crystal & symmetry & system & functional & remark & result & measured \\
\hline
pyrargyrite silver orthothioantimonite & R3c, #161 & Pb$_{Sb}$ defect, sublattice concentration 1/4 & PBE & doubtful: it includes the strain energy of another functional's geometry & substitution energy 0.03 eV & - \\
magnesium metasilicate & R3c, #161 & - & MACE-MPA-0 (machine-learned potential) & - & elastic constant C44 120.3 GPa; Poisson's ratio (Hill average) 0.243; longitudinal speed of sound in a polycrystal 10.12 km/s; transverse speed of sound in a polycrystal 5.892 km/s; elastic Debye temperature 948.0 K & MgSiO3 (Pbca): Poisson's ratio = 0.215 (295 K, Voigt-Reuss-Hill average of measured elastic constants); MgSiO3 (enstatite, Pbca): Debye temperature = 719 K; MgSiO3 (perovskite, Pnma): longitudinal speed of sound = 11.04 km/s (298 K, Brillouin scattering), transverse speed of sound = 6.69 km/s (298 K, isotropic average) \\
ordered PbS$_{0.6}$Se$_{0.4}$(11$\bar{2}$0) surface & R$\bar{3}$m, #166 & 8.5-Å-thick slab & MACE-MPA-0 (machine-learned potential) & - & surface energy 0.21 J/m² & - \\
CdSn5O6 & Pmm2 & - & rVV10 & - & computed band gap 0.00 eV & - \\
zinc-blende SiGe & F-43m & Bi substituting for Si, 1 in 27 & PBEsol & - & lattice constant a 5.567 Å; mean distance from the doped site to its 4 nearest neighbours 2.677 Å; change in volume per atom 1.469 % & - \\
ordered W$_{0.6}$Mo$_{0.4}$(110) surface & C2/m, #12 & 4.2-Å-thick slab & PBE & - & density of states within about 0.2 eV of the Fermi level 1.024 states/eV per atom & - \\
ordered CdS$_{0.5}$Se$_{0.5}$ & P3m1, #156 & V$_{Cd}^{0}$ defect (next to 1 S and 3 Se), 36-site supercell, all Δμ = 0 relative to the elemental phases & PBEsol & - & formation energy 3.33 eV & - \\
PbSnSeTe(11$\bar{2}$0) surface & R3m, #160 & 6.6-Å-thick slab & HSE06@PBE & - & computed smallest direct gap 0.936 eV & - \\